crystal & space group & case & observed & theory & remark & result \\
\hline
C4N5Te3 & P-1, No. 2 & - & - & LDA & - & density of states within about 0.4 eV of the Fermi level 0.198 states/eV per atom \\
YWO4 & I41/a, No. 88 & pressure: 3 GPa & - & PBEsol & - & density of states within about 0.4 eV of the Fermi level 0.616 states/eV per atom \\
Ir2CoPdSi2 & P3m1, No. 156 & ε_biax = -3% in the (0001) plane, all other strains zero & - & SOGGA & - & density of states within about 0.4 eV of the Fermi level 0.592 states/eV per atom; spin polarisation near the Fermi level -21.72 %; largest spin moment on one atom 0.860 μB; energy relative to the unstrained cell 52.14 meV/atom; mean in-plane stress, positive in tension -23.36 GPa \\
Nb6Mn7 & R-3m, No. 166 & - & - & r2SCAN & - & density of states within about 0.4 eV of the Fermi level 1.226 states/eV per atom \\
PuTl3 & Pm-3m & - & - & r2SCAN & - & density of states within about 0.4 eV of the Fermi level 1.532 states/eV per atom; largest spin moment on one atom 5.612 μB \\
Sn5SSe5Te4 & P3m1, No. 156 & +1% (0001) biaxial strain & - & LDA & - & density of states within about 0.4 eV of the Fermi level 0.316 states/eV per atom \\
SrCu2O3 & Pmmn, No. 59 & +1.6% (010) biaxial strain & - & PBEsol & - & density of states within about 0.4 eV of the Fermi level 0.303 states/eV per atom; energy relative to the unstrained cell 2.968 meV/atom; mean in-plane stress, positive in tension 2.418 GPa \\
Co5PdAl6 & Cmmm, No. 65 & +1.5% [010] uniaxial strain, lateral dimensions fixed & - & r2SCAN & - & density of states within about 0.4 eV of the Fermi level 0.389 states/eV per atom; spin polarisation near the Fermi level 34.84 %; largest spin moment on one atom 0.734 μB \\
Zr3Si & Pm-3m, No. 221 & - & - & LDA & - & density of states within about 0.4 eV of the Fermi level 1.144 states/eV per atom \\
SnSe2 & Pa-3 & - & - & rVV10 & doubtful & density of states within about 0.4 eV of the Fermi level 0.502 states/eV per atom \\
Hf3MnPd12 & P4/mmm, No. 123 & - & - & rMS-RPBEl & - & density of states within about 0.4 eV of the Fermi level 0.399 states/eV per atom; spin polarisation near the Fermi level 7.03 %; largest spin moment on one atom 4.172 μB \\
NpGa3 & P4/mmm, No. 123 & - & NpGa3 (Pm-3m): ordered moment 1.5 μB (for Np, Mössbauer spectroscopy) & PBEsol+SOC & not the ground state & density of states within about 0.4 eV of the Fermi level 1.462 states/eV per atom; largest spin moment on one atom 3.018 μB; largest orbital moment on one atom, in size 2.964 μB \\